{"compound": "HfNb₃N₄", "space_group": "#15", "method": "PET-OMat-S (machine-learned potential)", "Voigt–Reuss–Hill shear modulus [GPa]": 161.6, "Hill-averaged Young's modulus [GPa]": 411.8, "maximum zone-centre vibrational frequency of the computational cell [cm⁻¹]": 642.9, "configurational energy (Imm2 ordering taken as zero) [meV per atom]": -6.540, "Voigt-Reuss-Hill Poisson ratio ν_VRH": 0.274, "longitudinal sound speed in the polycrystalline material [km s⁻¹]": 7.356}
{"compound": "ordered In₀.₄Ga₀.₆P", "space_group": "#160", "method": "PET-OMat-S (machine-learned potential)", "bulk elastic modulus [GPa]": 66}
{"compound": "Cs3Bi", "space_group": "Fm-3m", "method": "GGA-PBEsol", "mass density [g/cc]": 5.193, "mean NN distance [Å]": 3.981, "cell length a [Å]": 9.195, "mean Cs-site bond distance (CN = 8) [Å]": 3.981, "experimental value": "density = 4.92 g/cm³ (β), a = 9.31 Å (BiF3 type)"}
{"compound": "2H-SiC", "space_group": "P63mc", "system": "+1.5% biaxial strain in the (0001) plane, other dimensions held", "method": "GGA-PBE", "energy difference ΔE with respect to the unstrained lattice [meV per atom]": 8.217, "mean in-plane stress σ∥ (positive = tensile) [GPa]": 8.331}
{"compound": "In₂GaAlO₆", "space_group": "#187", "method": "PBEsol+D3(BJ)", "CBM effective mass [m₀]": 0.23}
{"compound": "K5LiSe3", "space_group": "P-62m", "method": "PBE+D3", "enthalpy of formation [eV atom⁻¹]": -1.05}
{"compound": "BiSbTe₃", "space_group": "#8", "method": "DFT-LDA", "remark": "doubtful", "density of states within about 0.2 eV of the Fermi energy [states/eV per atom]": 0.054}
{"compound": "GeSi9", "space_group": "Imm2", "method": "GFN1-xTB (tight binding)", "hole effective mass (harmonic mean over directions) [m₀]": 0.284}
{"compound": "cubic MgO₂", "method": "HSE06@PBE", "calculated Eg [eV]": 6.21, "experimental value": "MgO2 (Pa-3): optical gap = 4.41 eV (nanostructure, UV-Vis absorption)"}
{"compound": "In₂GaAsSb₂", "space_group": "#31", "method": "DFT-LDA", "calculated Eg [eV]": 0.00}
{"compound": "TaMoCo3Ni3", "space_group": "Pm", "method": "EAM (force field)", "Voigt–Reuss–Hill shear modulus [GPa]": 45.08, "Hill-averaged Young's modulus [GPa]": 121.6, "Voigt-Reuss-Hill Poisson ratio ν_VRH": 0.349, "longitudinal sound speed in the polycrystalline material [km s⁻¹]": 4.242, "polycrystalline transverse sound velocity [km s⁻¹]": 2.043, "Debye temperature from elastic constants [K]": 297.8}
{"compound": "Li₂TiWF₁₂", "space_group": "#166", "system": "+1.5% equibiaxial strain in (0001)", "method": "PBE+D3(BJ)", "calculated lowest direct bandgap [eV]": 2.756}
{"compound": "Sc₂GaAlO₆", "space_group": "#187", "system": "-1.5% strain applied along the [11̄00] axis", "method": "r2SCAN meta-GGA", "CBM effective mass [m₀]": 0.59}
{"compound": "ZnCdNi₄O₈", "space_group": "#216", "method": "DFT-LDA", "net magnetization [μB per atom]": 0.25}
{"compound": "T′-La2PdO4", "space_group": "I4/mmm", "method": "GGA-PBEsol", "cell length a [Å]": 4.041, "c lattice constant [Å]": 12.46, "mass density [g/cc]": 7.316, "mean NN distance [Å]": 2.221, "experimental value": "a = 4.055, c = 12.62 Å (diffraction), density = 7.177 g/cm³ (powder, X-ray)"}
{"compound": "ZrPdSi₂", "space_group": "#123", "method": "r2SCAN meta-GGA", "density of states within about 0.2 eV of the Fermi energy [states/eV per atom]": 0.433, "Fermi-surface average of vF [10⁵ m/s]": 5.590}